- hexagonal Ni$_{3}$Sb (P6$_{3}$/mmc): HSE12 V/N 12.4 Å3/atom [observed: Ni3Sb (Pmmn): volume = 13.02 Å³/atom (diffraction)]
- Ga2PbBr6 (R3): rVV10 V/N 33.2 Å3/atom
- trigonal LaAgCdAs$_{2}$ (P3m1): HSE06 V/N 24.3 Å3/atom
- triclinic Ga$_{3}$Bi$_{3}$Te$_{4}$Se$_{2}$ (P-1): PBEsol V/N 28.1 Å3/atom
- W (Pm-3n), -1.2% biaxial strain in the (110) plane: PBEsol V/N 15.7 Å3/atom [observed: unstrained W (Pm-3n): volume = 16.42 Å³/atom (diffraction)]
- trigonal Mn$_{2}$AlSi$_{2}$ (P-3m1): PBEsol (remark: not the ground state) V/N 13.2 Å3/atom
- CoGe2 (Cmce), +0.75% biaxial strain in the (001) plane: r2SCAN V/N 14.3 Å3/atom
- orthorhombic InAl$_{4}$NAs$_{4}$ (Imm2): MACE-MPA-0 (machine-learned potential) V/N 21.1 Å3/atom